crystal  space group  case  method  remark  result  measured
w-BN  P63mc  (10-10) surface, 8.9 Å film  HSE06  -  VBM depth below vacuum 7.2 eV  -
In3P2Sb  I-4m2  -  PBEsol  -  cell parameter a 4.311 Å; c-axis lattice parameter 18.25 Å; ρ 5.172 g cm⁻³; average nearest-neighbor distance ⟨dNN⟩ 2.609 Å; smallest interatomic separation 2.576 Å  -
ZnSe(110) slab  -  11.9 Å thick film  HSE06@PBE  -  theoretical bandgap 2.7 eV  bulk ZnSe (F-43m): band gap 2.58 eV (298 K)
ordered InSe0.5S0.5  R3m  2D sheet, 4-layer slab  HSE06@PBE  doubtful  CBM depth below vacuum 5.0 eV  -
HfSSe  P-3m1  2D sheet, 3-layer slab  PBE+D3(BJ)  -  average nearest-neighbor distance ⟨dNN⟩ 2.585 Å; thickness between the outermost atoms 14.91 Å; mean layer spacing 5.935 Å  -
MgCdSn2O6  R3  vanadium at the Sn position (site 1 of 2), 1 of 8 replaced  vdW-DF2  -  theoretical largest spacing between adjacent energy levels near the Fermi level 1.857 eV; theoretical ε(lowest unoccupied) − ε(highest occupied) 0.108 eV  -
ZrSnS4  P2/m  2D sheet, 1 monolayer  PBE+D3(BJ)  -  effective mass of electrons 0.36 mₑ  -
Y3Sc4N7  R3m  Sr substituting for Y (site 3 of 3), 1 in 9  PBE  doubtful: it includes the strain energy of another functional's geometry  energy of substitution 3.7 eV  -
Sb8Se5STe6  P1  -  PBE+D3(BJ)  -  formation energy -0.2 eV per atom  -
HfPdSi  Pnma  -  PET-MAD-S 1.6 (machine-learned potential)  -  formation energy -1.0 eV per atom  -
quartz (SiO2)  P3221  (0001) facet, 9.1 Å thick film  HSE06@PBE  -  VBM depth below vacuum 9.8 eV  SiO2 (amorphous): ionisation energy 9.4 eV
InAl3PAs3  Cm  point defect Sb_{As} (site 6 of 6), 1 of 18 replaced  PBE  -  theoretical largest spacing between adjacent energy levels near the Fermi level 0.885 eV; theoretical ε(lowest unoccupied) − ε(highest occupied) 0.885 eV  -
carrollite (CuCo2S4)  -  -  MACE-MPA-0 (machine-learned potential)  -  mean atomic volume 15 Å3/atom  volume 15.14 Å³/atom (diffraction)
Si2CGe  P3m1  (11-20) surface, 3.4 Å film  WC  -  surface energy 0.6 J/m²  -
HfTiNi2Sn2(110) slab  Pmn21  7.6 Å thick film  PBE  -  average nearest-neighbor distance ⟨dNN⟩ 2.525 Å; film thickness (nucleus to nucleus) 6.899 Å; smallest interatomic separation 2.435 Å  -
L12 MgAg3  Pm-3m  (111) surface, 7.1 Å film  r2SCAN  -  surface energy 0.9 J/m²  -